crystal  space group  method  calculated Eg [eV]  experiment
Pb2SeTe  R-3m  DFT-PBE  0.46  PbSe0.5Te0.5 (alloy, Fm-3m): band gap 0.3 eV (300 K, optical gap)